Relaxed structures from a DFT study of Cl on Si's site in MoSi2 (P6222)

They can include metastable forms and reference structures, such as a clean host or a free molecule. Learned potentials proposed many of the starting structures, and made any amorphous part.

A periodic cell (ClMo24Si47, charge +1), relaxed in HSE06 with forces of up to 0.13 eV/Å left:
72
Lattice="0 -7.9397 -6.5772 0 -7.9397 6.5772 -9.1679 0 -6.5772" pbc="T T T"
Si -8.056 -8.566 -10.97
Mo -8.018 -9.912 -8.813
Si -5.713 -8.603 -8.768
Si -8.05 -7.305 -8.754
Si -7.971 -4.628 -8.753
Mo -5.691 -5.955 -8.74
Mo -4.597 -11.924 -6.57
Si -6.877 -10.604 -6.581
Si -4.594 -9.248 -6.579
Mo -6.871 -7.952 -6.578
Mo -2.255 -7.947 -6.609
Si -9.163 -6.671 -6.575
Si -4.561 -6.648 -6.569
Si -6.874 -5.277 -6.58
Mo -9.164 -3.986 -6.574
Mo -4.577 -3.964 -6.567
Si -6.859 -2.676 -6.575
Si -6.918 -13.191 -6.546
Si -5.725 -15.225 -4.353
Si -5.745 -12.564 -4.366
Si -8.003 -11.273 -4.375
Si -3.427 -11.257 -4.384
Mo -5.716 -9.918 -4.382
Mo -1.168 -9.935 -4.402
Si -8.043 -8.641 -4.449
Si -3.437 -8.595 -4.391
Si -5.706 -7.297 -4.395
Mo -8.025 -5.958 -4.411
Mo -3.425 -5.96 -4.383
Si -1.118 -4.68 -4.401
Si -5.743 -4.617 -4.386
Si -7.994 -3.323 -4.386
Si -3.413 -3.326 -4.381
Mo -5.73 -1.983 -4.395
Mo -7.985 -13.861 -4.265
Si -1.127 -7.28 -4.289
Si -7.948 -7.354 -2.374
Si -3.48 -15.249 -2.19
Mo -1.14 -13.928 -2.159
Si -3.412 -12.573 -2.188
Si -5.742 -11.262 -2.191
Si -1.175 -11.242 -2.193
Mo -8.008 -9.91 -2.186
Mo -3.443 -9.928 -2.19
Si -5.686 -8.606 -2.19
Si -1.134 -8.604 -2.179
Si -3.465 -7.291 -2.183
Mo -5.757 -5.967 -2.2
Si -8.003 -4.612 -2.188
Si -3.423 -4.635 -2.182
Si -1.186 -3.361 -2.204
Si -5.763 -3.324 -2.191
Mo -3.447 -2.002 -2.183
Mo -1.17 -5.96 -2.15
Cl -0.082 -14.813 -0.224
Si -2.311 -13.151 0.013
Mo -0.015 -11.812 -0.017
Si -2.292 -10.59 0.007
Si -0.016 -9.285 -0.02
Si -4.599 -9.231 0.011
Mo -2.297 -7.958 0.012
Mo -6.918 -7.919 0.012
Si -4.601 -6.642 0.01
Si -2.31 -5.283 0.012
Si -2.301 -2.697 -0.006
Si -0.012 -1.474 0.003
Mo -1.15 -9.927 2.213
Si -3.457 -8.603 2.196
Si -1.138 -7.296 2.192
Mo -3.43 -5.965 2.201
Si -1.155 -4.634 2.199
Si -1.141 -8.657 4.341

A periodic cell (ClMo24Si47, net moment 1 μB), relaxed in HSE06 with forces of up to 0.14 eV/Å left:
72
Lattice="0 -7.9397 -6.5772 0 -7.9397 6.5772 -9.1679 0 -6.5772" pbc="T T T"
Si -8.05 -8.559 -10.999
Mo -8.017 -9.913 -8.812
Si -5.717 -8.603 -8.774
Si -8.05 -7.309 -8.758
Si -7.977 -4.626 -8.756
Mo -5.696 -5.958 -8.742
Si -6.916 -13.227 -6.556
Mo -4.596 -11.928 -6.567
Si -6.876 -10.614 -6.582
Si -4.606 -9.256 -6.58
Mo -6.873 -7.955 -6.573
Mo -2.281 -7.953 -6.623
Si -9.16 -6.673 -6.571
Si -4.569 -6.655 -6.572
Si -6.878 -5.276 -6.579
Mo -9.162 -3.976 -6.57
Mo -4.583 -3.961 -6.567
Si -6.849 -2.672 -6.58
Si -9.161 -1.434 -6.575
Si -5.731 -15.226 -4.367
Si -5.752 -12.569 -4.372
Si -8.004 -11.274 -4.379
Si -3.427 -11.26 -4.387
Mo -5.718 -9.922 -4.379
Mo -1.162 -9.935 -4.402
Si -8.045 -8.625 -4.419
Si -3.436 -8.603 -4.396
Si -5.702 -7.3 -4.389
Mo -8.021 -5.963 -4.403
Mo -3.414 -5.963 -4.394
Si -1.121 -4.676 -4.394
Si -5.745 -4.614 -4.386
Si -7.988 -3.318 -4.388
Si -3.412 -3.328 -4.38
Mo -5.719 -1.993 -4.379
Mo -8 -13.863 -4.261
Si -1.133 -7.286 -4.275
Si -7.957 -7.343 -2.311
Si -3.49 -15.253 -2.199
Mo -1.153 -13.922 -2.169
Si -3.421 -12.568 -2.196
Si -5.75 -11.263 -2.193
Si -1.171 -11.244 -2.198
Mo -8.026 -9.93 -2.197
Mo -3.435 -9.934 -2.194
Si -5.676 -8.61 -2.194
Si -1.127 -8.611 -2.174
Si -3.456 -7.294 -2.182
Mo -5.729 -5.958 -2.211
Si -7.996 -4.617 -2.187
Si -3.423 -4.638 -2.186
Si -1.179 -3.354 -2.202
Si -5.758 -3.327 -2.192
Mo -3.447 -2.005 -2.18
Mo -1.172 -5.959 -2.14
Cl -0.213 -14.738 -0.186
Si -2.332 -13.132 0.007
Mo -0.012 -11.813 -0.019
Si -2.29 -10.583 0.003
Si -0.006 -9.284 -0.01
Si -4.599 -9.233 0.005
Mo -6.816 -7.97 -0.021
Mo -2.286 -7.959 0.013
Si -4.585 -6.646 0.01
Si -2.306 -5.277 0.012
Si -2.297 -2.688 -0.006
Mo -1.156 -9.927 2.209
Si -3.456 -8.605 2.193
Si -1.135 -7.296 2.199
Mo -3.427 -5.958 2.203
Si -1.15 -4.628 2.192
Si -1.134 -8.658 4.353

A periodic cell (ClMo24Si47, charge -1), relaxed in HSE06 with forces of up to 0.10 eV/Å left:
72
Lattice="0 -7.9397 -6.5772 0 -7.9397 6.5772 -9.1679 0 -6.5772" pbc="T T T"
Si -8.054 -8.577 -10.931
Mo -8.023 -9.909 -8.806
Si -5.701 -8.581 -8.77
Si -8.053 -7.297 -8.743
Mo -5.683 -5.927 -8.731
Si -7.96 -4.602 -8.745
Cl -9.14 -14.898 -6.576
Si -6.922 -13.163 -6.554
Mo -4.605 -11.887 -6.593
Si -6.873 -10.586 -6.582
Si -4.58 -9.222 -6.59
Mo -6.867 -7.942 -6.589
Mo -2.239 -7.909 -6.617
Si -9.162 -6.658 -6.578
Si -4.535 -6.63 -6.577
Si -6.863 -5.259 -6.584
Mo -9.165 -3.97 -6.577
Si -6.854 -2.669 -6.559
Si -5.747 -12.542 -4.373
Si -8.004 -11.247 -4.37
Si -3.443 -11.232 -4.392
Mo -5.72 -9.892 -4.389
Mo -1.177 -9.903 -4.405
Si -8.023 -8.604 -4.415
Si -3.443 -8.573 -4.399
Si -5.704 -7.269 -4.398
Mo -7.998 -5.936 -4.447
Mo -3.415 -5.942 -4.375
Si -1.117 -4.652 -4.398
Si -5.737 -4.603 -4.389
Si -7.998 -3.33 -4.373
Si -3.401 -3.307 -4.386
Mo -5.727 -1.969 -4.39
Si -5.722 -15.203 -4.346
Si -1.131 -7.277 -4.254
Mo -7.981 -13.847 -4.224
Mo -1.195 -13.841 -2.358
Si -8.055 -7.272 -2.332
Si -3.449 -15.195 -2.228
Si -3.425 -12.54 -2.204
Si -1.184 -11.252 -2.206
Si -5.738 -11.231 -2.192
Mo -7.996 -9.905 -2.168
Mo -3.46 -9.897 -2.196
Si -5.725 -8.571 -2.179
Si -1.136 -8.603 -2.16
Si -3.474 -7.272 -2.186
Mo -5.761 -5.943 -2.208
Si -8.054 -4.654 -2.177
Si -3.424 -4.601 -2.19
Si -5.784 -3.315 -2.194
Si -1.178 -3.329 -2.203
Mo -3.445 -1.973 -2.193
Mo -1.178 -5.94 -2.138
Si -2.252 -13.17 -0.031
Mo -4.562 -11.884 0.013
Mo -0.005 -11.803 -0.003
Si -2.281 -10.582 -0.004
Si -0.005 -9.276 -0.002
Si -4.587 -9.223 0.009
Mo -2.299 -7.949 0.01
Si -4.617 -6.632 -0.008
Si -2.319 -5.255 0.001
Si -2.301 -2.665 -0.016
Si -0.007 -1.458 -0.003
Mo -6.919 -7.917 0.054
Mo -3.487 -5.928 2.146
Mo -1.145 -9.902 2.227
Si -3.461 -8.577 2.193
Si -1.128 -7.291 2.165
Si -1.208 -4.597 2.163
Si -1.103 -8.573 4.362

A periodic cell (ClMo24Si47, charge -3), relaxed in HSE06 with forces of up to 0.14 eV/Å left:
72
Lattice="0 -7.9397 -6.5772 0 -7.9397 6.5772 -9.1679 0 -6.5772" pbc="T T T"
Si -8.025 -8.569 -10.97
Mo -8.011 -9.919 -8.805
Si -5.698 -8.58 -8.78
Si -8.049 -7.314 -8.736
Mo -5.685 -5.935 -8.721
Si -7.969 -4.608 -8.735
Mo -2.299 -7.913 -6.652
Si -6.922 -13.225 -6.563
Mo -4.598 -11.898 -6.571
Si -6.872 -10.61 -6.575
Si -9.159 -9.286 -6.556
Si -4.601 -9.24 -6.584
Mo -6.868 -7.957 -6.576
Si -9.153 -6.666 -6.561
Si -4.546 -6.643 -6.575
Si -6.864 -5.264 -6.568
Mo -9.159 -3.97 -6.556
Si -6.83 -2.667 -6.574
Si -9.131 -1.407 -6.568
Si -5.743 -15.198 -4.388
Si -5.758 -12.562 -4.374
Si -8.002 -11.263 -4.367
Si -3.434 -11.242 -4.387
Mo -5.723 -9.9 -4.371
Mo -1.164 -9.911 -4.405
Si -8.028 -8.589 -4.366
Si -3.433 -8.585 -4.407
Si -5.697 -7.276 -4.38
Mo -7.988 -5.958 -4.413
Mo -3.399 -5.948 -4.379
Si -5.739 -4.603 -4.374
Si -1.123 -4.64 -4.379
Si -7.98 -3.329 -4.373
Si -3.397 -3.319 -4.374
Mo -5.709 -1.99 -4.358
Mo -8 -13.865 -4.186
Si -1.127 -7.292 -4.232
Mo -1.186 -13.837 -2.349
Si -3.466 -15.202 -2.235
Si -3.427 -12.543 -2.207
Si -1.171 -11.252 -2.206
Si -5.745 -11.243 -2.19
Mo -8.04 -9.947 -2.187
Mo -3.434 -9.908 -2.2
Si -5.69 -8.59 -2.197
Si -8.044 -7.286 -2.202
Si -3.449 -7.282 -2.178
Mo -5.696 -5.938 -2.207
Si -8.044 -4.659 -2.168
Si -3.425 -4.616 -2.183
Si -5.766 -3.324 -2.184
Si -1.165 -3.325 -2.189
Mo -3.448 -1.985 -2.177
Si -1.12 -8.622 -2.147
Mo -1.179 -5.947 -2.116
Si -2.274 -13.157 -0.026
Mo -4.566 -11.889 0.025
Mo -0.005 -11.794 0.002
Si -2.276 -10.58 0.001
Si -4.587 -9.228 0.005
Mo -6.736 -8.003 -0.044
Mo -2.276 -7.961 0.02
Si -4.586 -6.644 0.004
Si -2.306 -5.251 0.012
Si -2.29 -2.66 -0.011
Cl -0.193 -14.826 0.097
Mo -1.159 -9.908 2.234
Si -3.46 -8.588 2.197
Si -1.117 -7.301 2.184
Mo -3.474 -5.925 2.156
Si -1.198 -4.604 2.176
Si -1.092 -8.581 4.389

A periodic cell (ClMo24Si47, charge -2, net moment 1 μB), relaxed in HSE06 with forces of up to 0.12 eV/Å left:
72
Lattice="0 -7.9397 -6.5772 0 -7.9397 6.5772 -9.1679 0 -6.5772" pbc="T T T"
Si -8.033 -8.579 -10.944
Mo -8.015 -9.917 -8.801
Si -5.696 -8.583 -8.77
Si -8.051 -7.308 -8.734
Mo -5.681 -5.935 -8.721
Si -7.964 -4.606 -8.734
Si -6.917 -13.196 -6.551
Mo -4.601 -11.897 -6.577
Si -6.87 -10.601 -6.574
Si -9.166 -9.285 -6.564
Si -4.587 -9.232 -6.582
Mo -6.864 -7.952 -6.578
Mo -2.255 -7.91 -6.624
Si -9.157 -6.666 -6.566
Si -4.535 -6.638 -6.571
Si -6.861 -5.265 -6.572
Mo -9.162 -3.974 -6.561
Si -6.841 -2.67 -6.563
Si -9.155 -1.445 -6.57
Si -5.738 -15.201 -4.362
Si -5.753 -12.554 -4.368
Si -8.003 -11.258 -4.364
Si -3.437 -11.24 -4.385
Mo -5.718 -9.898 -4.376
Mo -1.166 -9.913 -4.399
Si -8.024 -8.602 -4.391
Si -3.436 -8.582 -4.398
Si -5.698 -7.276 -4.385
Mo -7.994 -5.95 -4.428
Mo -3.405 -5.947 -4.372
Si -1.118 -4.65 -4.386
Si -5.736 -4.606 -4.378
Si -7.986 -3.334 -4.368
Si -3.397 -3.315 -4.375
Mo -5.715 -1.984 -4.368
Mo -7.996 -13.85 -4.191
Si -1.127 -7.285 -4.239
Mo -1.188 -13.843 -2.352
Si -8.047 -7.282 -2.278
Si -3.452 -15.199 -2.225
Si -3.424 -12.545 -2.199
Si -1.175 -11.257 -2.201
Si -5.739 -11.239 -2.185
Mo -8.018 -9.93 -2.177
Mo -3.444 -9.906 -2.193
Si -5.707 -8.585 -2.184
Si -3.461 -7.28 -2.176
Mo -5.727 -5.943 -2.205
Si -8.045 -4.661 -2.167
Si -3.422 -4.611 -2.181
Si -5.774 -3.323 -2.184
Si -1.171 -3.332 -2.192
Mo -3.441 -1.979 -2.179
Si -1.127 -8.615 -2.15
Mo -1.181 -5.948 -2.122
Cl -0.05 -14.885 0.048
Si -2.256 -13.171 -0.025
Mo -4.561 -11.891 0.024
Mo -0.003 -11.806 0.001
Si -2.277 -10.586 0.003
Si -4.588 -9.225 0.011
Mo -6.825 -7.964 -0.007
Mo -2.286 -7.959 0.019
Si -4.604 -6.642 0.003
Si -2.313 -5.258 0.012
Si -2.294 -2.669 -0.008
Mo -1.152 -9.908 2.236
Si -3.461 -8.584 2.199
Si -1.122 -7.3 2.177
Mo -3.479 -5.929 2.156
Si -1.203 -4.604 2.174
Si -1.096 -8.581 4.376

A periodic cell (ClMo24Si47, charge -1, net moment 2 μB), relaxed in HSE06:
72
Lattice="0 -7.9397 -6.5772 0 -7.9397 6.5772 -9.1679 0 -6.5772" pbc="T T T"
Si -8.045 -8.56 -10.987
Mo -8.017 -9.91 -8.815
Si -5.709 -8.591 -8.776
Si -8.051 -7.306 -8.754
Si -7.974 -4.616 -8.751
Mo -5.694 -5.945 -8.736
Si -6.919 -13.204 -6.563
Mo -4.597 -11.91 -6.573
Si -6.873 -10.604 -6.583
Si -4.601 -9.242 -6.584
Mo -6.871 -7.95 -6.579
Mo -2.278 -7.925 -6.626
Si -9.16 -6.666 -6.572
Si -4.559 -6.642 -6.575
Si -6.874 -5.267 -6.579
Mo -9.165 -3.973 -6.568
Si -6.847 -2.667 -6.578
Si -9.159 -1.432 -6.574
Si -5.733 -15.212 -4.371
Si -5.753 -12.56 -4.375
Si -8.002 -11.261 -4.374
Si -3.43 -11.246 -4.388
Mo -5.719 -9.906 -4.38
Mo -1.167 -9.923 -4.403
Si -8.036 -8.613 -4.41
Si -3.437 -8.59 -4.4
Si -5.704 -7.285 -4.391
Mo -8.008 -5.954 -4.416
Mo -3.416 -5.951 -4.385
Si -1.122 -4.657 -4.393
Si -5.745 -4.605 -4.384
Si -7.988 -3.322 -4.384
Si -3.409 -3.318 -4.381
Mo -5.718 -1.985 -4.378
Si -1.135 -7.281 -4.266
Mo -7.996 -13.858 -4.24
Mo -1.171 -13.896 -2.262
Si -8 -7.321 -2.3
Si -3.475 -15.225 -2.216
Si -3.422 -12.556 -2.203
Si -5.746 -11.25 -2.194
Si -1.175 -11.248 -2.197
Mo -8.023 -9.931 -2.191
Mo -3.44 -9.916 -2.195
Si -5.69 -8.593 -2.196
Si -1.127 -8.609 -2.168
Si -3.459 -7.284 -2.183
Mo -5.727 -5.947 -2.21
Si -8.022 -4.629 -2.182
Si -3.424 -4.622 -2.185
Si -5.766 -3.321 -2.192
Si -1.177 -3.341 -2.199
Mo -3.446 -1.991 -2.181
Mo -1.174 -5.95 -2.137
Cl -0.166 -14.765 -0.106
Si -2.31 -13.14 -0.008
Mo -4.577 -11.893 0.013
Mo -0.001 -11.794 -0.002
Si -2.285 -10.579 0.001
Si -0.002 -9.281 0
Si -4.599 -9.224 0.003
Mo -6.819 -7.966 -0.022
Mo -2.286 -7.955 0.012
Si -4.593 -6.64 0.004
Si -2.308 -5.263 0.01
Si -2.295 -2.677 -0.009
Mo -1.162 -9.914 2.223
Si -3.46 -8.593 2.193
Si -1.133 -7.297 2.185
Mo -3.452 -5.941 2.176
Si -1.174 -4.619 2.19
Si -1.117 -8.621 4.36

A periodic cell (ClMo24Si47, charge -1), relaxed in HSE06 with forces of up to 0.19 eV/Å left:
72
Lattice="0 -7.9397 -6.5772 0 -7.9397 6.5772 -9.1679 0 -6.5772" pbc="T T T"
Si -8.054 -8.543 -11.021
Mo -8.013 -9.902 -8.815
Si -5.719 -8.593 -8.781
Si -8.05 -7.302 -8.76
Si -7.98 -4.614 -8.757
Mo -5.703 -5.948 -8.743
Si -6.918 -13.246 -6.567
Mo -4.595 -11.926 -6.564
Si -6.875 -10.609 -6.582
Si -4.616 -9.257 -6.584
Mo -2.312 -7.967 -6.64
Mo -6.874 -7.949 -6.569
Si -9.157 -6.665 -6.565
Si -4.575 -6.655 -6.573
Si -6.88 -5.264 -6.575
Mo -9.162 -3.965 -6.566
Si -6.841 -2.659 -6.585
Si -9.15 -1.4 -6.581
Si -5.736 -15.215 -4.383
Si -5.756 -12.562 -4.377
Si -8.003 -11.261 -4.379
Si -3.427 -11.253 -4.388
Mo -5.722 -9.914 -4.376
Mo -1.156 -9.924 -4.404
Si -8.05 -8.603 -4.395
Si -3.434 -8.598 -4.402
Si -5.698 -7.292 -4.382
Mo -8.02 -5.954 -4.389
Mo -3.407 -5.951 -4.402
Si -1.122 -4.659 -4.394
Si -5.75 -4.598 -4.386
Si -7.982 -3.303 -4.39
Si -3.412 -3.321 -4.385
Mo -5.713 -1.985 -4.369
Mo -8.01 -13.854 -4.262
Si -1.143 -7.275 -4.268
Si -3.501 -15.247 -2.206
Mo -1.16 -13.905 -2.167
Si -3.428 -12.557 -2.201
Si -5.751 -11.253 -2.194
Si -1.166 -11.234 -2.204
Mo -8.045 -9.938 -2.203
Mo -3.424 -9.924 -2.202
Si -5.665 -8.604 -2.191
Si -1.12 -8.603 -2.174
Si -7.951 -7.329 -2.249
Si -3.447 -7.286 -2.18
Mo -5.695 -5.936 -2.223
Si -7.988 -4.61 -2.181
Si -3.424 -4.631 -2.19
Si -5.749 -3.317 -2.193
Si -1.174 -3.341 -2.203
Mo -3.452 -2.001 -2.189
Mo -1.169 -5.948 -2.137
Cl -0.309 -14.697 -0.161
Si -2.339 -13.105 0.002
Mo -4.588 -11.891 0.01
Mo -0.007 -11.793 -0.019
Si -2.289 -10.567 -0.001
Si 0 -9.276 -0.003
Si -4.596 -9.226 0.004
Mo -6.755 -7.989 -0.033
Mo -2.276 -7.954 0.011
Si -4.573 -6.638 0.013
Si -2.304 -5.265 0.01
Si -2.299 -2.671 -0.009
Mo -1.163 -9.917 2.209
Si -3.456 -8.595 2.187
Si -1.133 -7.286 2.207
Mo -3.422 -5.941 2.206
Si -1.146 -4.615 2.187
Si -1.132 -8.652 4.365

A periodic cell (ClMo24Si47, charge -3, net moment 2 μB), relaxed in HSE06 with forces of up to 0.15 eV/Å left:
72
Lattice="0 -7.9397 -6.5772 0 -7.9397 6.5772 -9.1679 0 -6.5772" pbc="T T T"
Si -8.03 -8.579 -10.957
Mo -8.01 -9.918 -8.803
Si -5.692 -8.584 -8.774
Si -8.053 -7.311 -8.744
Mo -5.686 -5.935 -8.733
Si -7.974 -4.608 -8.742
Cl -9.131 -14.852 -6.58
Si -6.912 -13.185 -6.557
Mo -4.6 -11.895 -6.585
Si -6.87 -10.598 -6.582
Si -4.578 -9.23 -6.586
Mo -6.871 -7.954 -6.586
Si -9.163 -6.667 -6.578
Si -4.547 -6.642 -6.578
Si -6.865 -5.264 -6.586
Si -6.849 -2.669 -6.573
Mo -2.331 -7.958 -6.541
Si -5.745 -15.202 -4.373
Si -5.756 -12.556 -4.372
Si -8.009 -11.259 -4.371
Si -3.44 -11.246 -4.394
Mo -5.735 -9.902 -4.382
Mo -1.145 -9.93 -4.392
Si -8.034 -8.61 -4.406
Si -3.455 -8.59 -4.387
Si -5.712 -7.28 -4.394
Mo -7.986 -5.954 -4.447
Mo -3.439 -5.941 -4.372
Si -1.126 -4.656 -4.394
Si -5.735 -4.611 -4.387
Si -7.993 -3.333 -4.377
Si -3.404 -3.318 -4.384
Mo -5.718 -1.987 -4.376
Si -1.127 -7.291 -4.282
Mo -8 -13.847 -4.196
Mo -1.183 -13.843 -2.383
Si -8.058 -7.293 -2.304
Si -3.431 -15.193 -2.202
Si -3.417 -12.554 -2.206
Si -1.178 -11.261 -2.206
Si -5.745 -11.242 -2.194
Mo -8.031 -9.932 -2.185
Mo -3.451 -9.909 -2.203
Si -5.712 -8.591 -2.188
Si -1.127 -8.61 -2.172
Si -3.469 -7.284 -2.186
Mo -5.739 -5.947 -2.206
Si -8.041 -4.659 -2.182
Si -3.426 -4.612 -2.189
Si -5.78 -3.323 -2.195
Si -1.178 -3.33 -2.199
Mo -3.447 -1.988 -2.2
Mo -1.188 -5.955 -2.136
Si -2.261 -13.194 -0.027
Mo -4.567 -11.89 0.008
Mo -0.005 -11.805 -0.005
Si -2.283 -10.595 -0.006
Si -0.005 -9.288 -0.003
Si -4.588 -9.236 0.003
Mo -6.824 -7.977 -0.023
Mo -2.29 -7.965 0.008
Si -4.606 -6.649 -0.004
Si -2.317 -5.26 0.002
Mo -0.001 -3.978 0.004
Si -2.303 -2.666 -0.008
Si -0.007 -1.431 -0.001
Mo -3.486 -5.933 2.146
Mo -1.159 -9.91 2.221
Si -3.469 -8.578 2.197
Si -1.125 -7.307 2.167
Si -1.2 -4.602 2.164
Si -1.126 -8.579 4.386

A periodic cell (ClMo24Si47, charge +1), relaxed in DD-RSH-CAM:
72
Lattice="0 -7.9397 -6.5772 0 -7.9397 6.5772 -9.1679 0 -6.5772" pbc="T T T"
Si -8.053 -8.566 -10.971
Mo -8.018 -9.913 -8.811
Si -5.713 -8.603 -8.768
Si -8.05 -7.305 -8.755
Si -7.973 -4.63 -8.754
Mo -5.694 -5.957 -8.743
Mo -4.596 -11.923 -6.568
Si -6.876 -10.604 -6.582
Si -4.593 -9.248 -6.579
Mo -6.872 -7.951 -6.577
Mo -2.26 -7.948 -6.604
Si -9.164 -6.67 -6.576
Si -4.561 -6.646 -6.569
Si -6.875 -5.279 -6.581
Mo -9.164 -3.987 -6.573
Mo -4.578 -3.964 -6.566
Si -6.86 -2.675 -6.576
Si -6.914 -13.195 -6.548
Si -5.726 -15.226 -4.356
Si -5.744 -12.565 -4.367
Si -8.005 -11.273 -4.376
Si -3.427 -11.256 -4.384
Mo -5.716 -9.917 -4.382
Mo -1.167 -9.936 -4.401
Si -8.043 -8.64 -4.447
Si -3.436 -8.594 -4.389
Si -5.708 -7.296 -4.394
Mo -8.024 -5.959 -4.413
Mo -3.428 -5.958 -4.383
Si -1.119 -4.679 -4.4
Si -5.742 -4.617 -4.386
Si -7.995 -3.323 -4.386
Si -3.414 -3.325 -4.381
Mo -5.73 -1.985 -4.394
Mo -7.989 -13.863 -4.272
Si -1.13 -7.281 -4.292
Si -7.949 -7.353 -2.367
Si -3.478 -15.247 -2.189
Mo -1.142 -13.928 -2.164
Si -3.412 -12.574 -2.188
Si -5.743 -11.261 -2.191
Si -1.174 -11.244 -2.192
Mo -8.01 -9.915 -2.189
Mo -3.444 -9.929 -2.189
Si -5.688 -8.606 -2.19
Si -1.135 -8.606 -2.18
Si -3.463 -7.29 -2.183
Mo -5.753 -5.963 -2.201
Mo -1.17 -5.96 -2.152
Si -8.004 -4.615 -2.188
Si -3.424 -4.635 -2.181
Si -1.185 -3.359 -2.204
Si -5.762 -3.323 -2.191
Mo -3.446 -2.002 -2.184
Cl -0.082 -14.798 -0.211
Si -2.313 -13.154 0.013
Mo -0.013 -11.82 -0.013
Si -2.291 -10.591 0.006
Si -0.015 -9.286 -0.02
Si -4.6 -9.231 0.011
Mo -2.295 -7.958 0.013
Mo -6.909 -7.924 0.007
Si -4.599 -6.641 0.009
Si -2.31 -5.284 0.013
Si -2.299 -2.694 -0.006
Si -0.012 -1.467 0.002
Mo -1.15 -9.927 2.209
Si -3.456 -8.602 2.197
Si -1.139 -7.294 2.193
Mo -3.431 -5.964 2.2
Si -1.154 -4.636 2.199
Si -1.14 -8.655 4.345

A periodic cell (ClMo24Si47, net moment 1 μB), relaxed in DD-RSH-CAM with forces of up to 0.10 eV/Å left:
72
Lattice="0 -7.9397 -6.5772 0 -7.9397 6.5772 -9.1679 0 -6.5772" pbc="T T T"
Si -8.048 -8.56 -10.999
Mo -8.017 -9.914 -8.811
Si -5.717 -8.604 -8.774
Si -8.05 -7.309 -8.759
Si -7.98 -4.628 -8.757
Mo -5.699 -5.959 -8.745
Si -6.913 -13.229 -6.557
Mo -4.595 -11.927 -6.566
Si -6.875 -10.613 -6.583
Si -4.604 -9.255 -6.58
Mo -6.874 -7.955 -6.573
Mo -2.283 -7.954 -6.618
Si -9.161 -6.672 -6.571
Si -4.568 -6.653 -6.572
Si -6.879 -5.278 -6.58
Mo -9.163 -3.978 -6.569
Mo -4.584 -3.96 -6.566
Si -6.851 -2.67 -6.581
Si -9.161 -1.43 -6.576
Si -5.733 -15.226 -4.37
Si -5.751 -12.57 -4.372
Si -8.005 -11.274 -4.379
Si -3.427 -11.259 -4.386
Mo -5.718 -9.922 -4.38
Mo -1.159 -9.937 -4.402
Si -8.044 -8.625 -4.418
Si -3.435 -8.602 -4.395
Si -5.703 -7.298 -4.389
Mo -8.02 -5.963 -4.406
Mo -3.417 -5.96 -4.393
Si -1.123 -4.675 -4.394
Si -5.744 -4.614 -4.386
Si -7.989 -3.318 -4.388
Si -3.413 -3.327 -4.38
Mo -5.719 -1.993 -4.38
Mo -8.004 -13.864 -4.268
Si -1.136 -7.287 -4.278
Si -7.957 -7.341 -2.306
Si -3.488 -15.251 -2.199
Mo -1.153 -13.922 -2.173
Si -3.422 -12.569 -2.196
Si -5.75 -11.263 -2.193
Si -1.17 -11.246 -2.197
Mo -8.027 -9.935 -2.2
Mo -3.436 -9.934 -2.193
Si -5.679 -8.611 -2.194
Si -1.128 -8.613 -2.175
Si -3.455 -7.293 -2.182
Mo -5.727 -5.956 -2.211
Si -7.996 -4.62 -2.187
Si -3.423 -4.639 -2.185
Si -1.178 -3.352 -2.202
Si -5.756 -3.326 -2.191
Mo -3.446 -2.005 -2.181
Mo -1.171 -5.959 -2.142
Cl -0.207 -14.727 -0.176
Si -2.333 -13.135 0.007
Mo -0.011 -11.822 -0.015
Si -2.289 -10.583 0.002
Si -0.006 -9.285 -0.011
Si -4.6 -9.233 0.005
Mo -6.816 -7.97 -0.022
Mo -2.285 -7.96 0.014
Si -4.584 -6.644 0.01
Si -2.306 -5.278 0.012
Si -2.295 -2.687 -0.006
Mo -1.155 -9.927 2.205
Si -3.455 -8.604 2.193
Si -1.136 -7.295 2.2
Mo -3.429 -5.957 2.201
Si -1.15 -4.63 2.192
Si -1.133 -8.656 4.356

A periodic cell (ClMo24Si47, charge -1), relaxed in DD-RSH-CAM:
72
Lattice="0 -7.9397 -6.5772 0 -7.9397 6.5772 -9.1679 0 -6.5772" pbc="T T T"
Si -8.053 -8.578 -10.932
Mo -8.022 -9.909 -8.804
Si -5.701 -8.582 -8.77
Si -8.052 -7.296 -8.745
Mo -5.686 -5.928 -8.735
Si -7.963 -4.603 -8.747
Cl -9.137 -14.881 -6.575
Si -6.917 -13.165 -6.556
Mo -4.604 -11.888 -6.591
Si -6.872 -10.585 -6.582
Si -4.58 -9.223 -6.59
Mo -6.868 -7.941 -6.588
Mo -2.243 -7.911 -6.61
Si -9.162 -6.656 -6.579
Si -4.536 -6.628 -6.578
Si -6.864 -5.261 -6.585
Mo -9.164 -3.971 -6.576
Si -6.855 -2.668 -6.56
Si -5.746 -12.543 -4.374
Si -8.006 -11.247 -4.37
Si -3.443 -11.232 -4.392
Mo -5.721 -9.893 -4.39
Mo -1.175 -9.905 -4.403
Si -8.022 -8.604 -4.415
Si -3.442 -8.574 -4.398
Si -5.706 -7.269 -4.398
Mo -7.999 -5.937 -4.446
Mo -3.417 -5.94 -4.376
Si -1.119 -4.651 -4.397
Si -5.737 -4.603 -4.389
Si -7.999 -3.329 -4.373
Si -3.403 -3.306 -4.386
Mo -5.729 -1.97 -4.391
Si -5.723 -15.203 -4.349
Si -1.134 -7.278 -4.258
Mo -7.985 -13.851 -4.233
Mo -1.192 -13.844 -2.351
Si -8.053 -7.273 -2.328
Si -3.448 -15.196 -2.225
Si -3.425 -12.542 -2.203
Si -1.182 -11.252 -2.205
Si -5.738 -11.23 -2.192
Mo -7.997 -9.907 -2.17
Mo -3.46 -9.898 -2.196
Si -5.725 -8.571 -2.179
Si -1.137 -8.604 -2.16
Si -3.473 -7.271 -2.186
Mo -5.758 -5.941 -2.21
Si -8.052 -4.654 -2.177
Si -3.424 -4.601 -2.19
Si -5.782 -3.314 -2.194
Si -1.177 -3.327 -2.202
Mo -3.444 -1.974 -2.194
Mo -1.177 -5.94 -2.141
Si -2.256 -13.172 -0.03
Mo -4.563 -11.884 0.014
Mo -0.005 -11.812 -0.002
Si -2.281 -10.582 -0.004
Si -0.005 -9.277 -0.002
Si -4.588 -9.224 0.008
Mo -2.298 -7.948 0.013
Si -4.616 -6.631 -0.008
Si -2.318 -5.257 0.002
Si -2.3 -2.664 -0.015
Si -0.008 -1.453 -0.003
Mo -6.916 -7.92 0.05
Mo -3.485 -5.928 2.149
Mo -1.146 -9.901 2.223
Si -3.461 -8.577 2.194
Si -1.129 -7.29 2.167
Si -1.205 -4.597 2.165
Si -1.105 -8.573 4.363
